rVV10 run on C4 Te6 (P21/c) finished: density = 4.913 g/cm³, mean distance to the nearest neighbour = 1.936 Å, lattice constant a = 6.885 Å, lattice constant b = 7.235 Å, lattice constant c = 11.39 Å, β of the conventional cell = 104.2 °
r²SCAN run on Ni1 Zr4 (I4/mmm) finished: density = 6.906 g/cm³, mean distance to the nearest neighbour = 2.931 Å, lattice constant a = 3.222 Å, lattice constant c = 19.62 Å, mean distance from the Zr site to its first shell of neighbours = 3.196 Å
r²SCAN run on As1 Pd1 Se1 (P213) finished: density = 7.457 g/cm³, mean distance to the nearest neighbour = 2.462 Å, lattice constant a = 6.143 Å, mean distance from the As site to its 4 nearest neighbours = 2.501 Å [observed: a = 6.092 Å; As1 Pd1 Se1 (kalungaite, Pa-3): density = 7.59 g/cm³ (calculated from X-ray cell, natural mineral)]
r2SCAN+D3(BJ) run on Hf3 Se8 Sn1 (R-3m) finished: density = 6.848 g/cm³, mean distance to the nearest neighbour = 2.673 Å, lattice constant a = 7.553 Å, lattice constant c = 18.93 Å, mean distance from the Sn site to its 6 nearest neighbours = 2.712 Å
HSE06 run on Cd1 S1 (P42/mnm) finished: density = 4.468 g/cm³, mean distance to the nearest neighbour = 2.522 Å, lattice constant a = 7.158 Å, lattice constant c = 4.192 Å, mean distance from the Cd site to its 4 nearest neighbours = 2.555 Å [observed: Cd1 S1 (wurtzite, zincblende): density = 4.82 g/cm³ (300 K)]
PBEsol run on Cu1 Gd1 Mg2 (I4/mmm) finished: density = 5.571 g/cm³, mean distance to the nearest neighbour = 2.966 Å, lattice constant a = 4.832 Å, lattice constant c = 6.878 Å, mean distance from the Cu site to its 8 nearest neighbours = 2.966 Å
r²SCAN run on ZrPt5Ag2 (I4/mmm) finished: density = 16.35 g/cm³, mean distance to the nearest neighbour = 2.816 Å, lattice constant a = 4.039 Å, lattice constant c = 15.97 Å, mean distance from the Ag site to its 12 nearest neighbours = 2.870 Å
HSE06 run on Mg6 O8 Ti1 (Fm-3m), +1% uniaxial deformation along [001] finished: density = 3.558 g/cm³, mean distance to the nearest neighbour = 2.029 Å, shortest distance from Mg to its first shell of neighbours = 2.100 Å, longest distance from Mg to its first shell of neighbours = 2.133 Å, mean transverse strain = -0.260 %
PBEsol run on Cu2 Ni1 Pt5 (R-3m) finished: density = 17.62 g/cm³, mean distance to the nearest neighbour = 2.551 Å, lattice constant a = 4.258 Å, lattice constant c = 20.91 Å, mean distance from the Pt site to its first shell of neighbours = 2.729 Å
r²SCAN run on As6 Cu6 Hf2 Ti1 (P-31m) finished: density = 8.232 g/cm³, mean distance to the nearest neighbour = 2.459 Å, lattice constant a = 6.743 Å, lattice constant c = 6.329 Å, mean distance from the Ti site to its 6 nearest neighbours = 2.676 Å
r²SCAN run on Al8 Mo1 (I4/mmm) finished: density = 3.684 g/cm³, mean distance to the nearest neighbour = 2.725 Å, lattice constant a = 8.706 Å, lattice constant c = 3.709 Å, mean distance from the Mo site to its 12 nearest neighbours = 2.759 Å
r²SCAN run on Co1 Cu6 Nb2 Ti1 (P4mm) finished: density = 8.488 g/cm³, mean distance to the nearest neighbour = 2.496 Å, lattice constant a = 2.936 Å, mean distance from the Co site to its 14 nearest neighbours = 2.654 Å